Calculated properties

1. Sr2AcTaO6 (P21/c): r2SCAN field gradient Vzz (Sr) -6.12 ×10²¹ V/m², field gradient's asymmetry (Sr) 0.53, quadrupole coupling size (Sr) 45.2 MHz, highest NQR line (Sr) 7.35 MHz, field gradient Vzz (Ac) -17.9 ×10²¹ V/m², field gradient's asymmetry (Ac) 0.98
2. Rb$_2$TlSbF$_6$ (R3): r2SCAN energy above hull 62 meV/atom, cohesive energy 3.72 eV/atom, density 4.93 g/cm³, formation energy with spin-orbit coupling -2.555 eV/atom
3. CrIr$_8$ (I4/mmm): r2SCAN elastic constant (C11) 668 GPa, elastic constant (C12) 133 GPa, elastic constant (C13) 230 GPa, elastic constant (C33) 571 GPa, elastic constant (C44) 271 GPa, elastic constant (C66) 180 GPa
4. Ca$_2$Pd$_4$P$_3$ (I$\bar{4}$m2): r2SCAN colour CIELAB (L*) 72, colour CIELAB (a*) 3, colour CIELAB (b*) 6, colour CIELAB (C*) 7
5. C$_9$H$_9$N$_5$O (P$\bar{1}$): r2SCAN+rVV10 volume 9.1 Å³ per atom; vs experiment: volume 9.43 Å³/atom (100 K, diffraction)
6. Sn$_6$P$_2$Se$_3$S (C2/m): r2SCAN+rVV10 (remark: metallic, and in good metals electrons carry most of the heat) bulk over shear modulus 2.20, longitudinal sound speed 4.15 km/s, transverse sound speed 2.21 km/s, mean sound speed 2.47 km/s, Debye temperature 254 K, minimum lattice thermal conductivity 0.57 W/(m K)
7. Sr$_6$SbP$_2$Cl$_3$ (C2/m): r2SCAN+rVV10 mean Bader charge (Sr) 1.46 e, mean Bader charge (Sb) -1.96 e, mean Bader charge (P) -2.04 e, mean Bader charge (Cl) -0.91 e
8. V$_2$MoB$_4$ (Immm): r2SCAN resistivity times mean free path along worst axis 12.3 ×10⁻¹⁶ Ω m²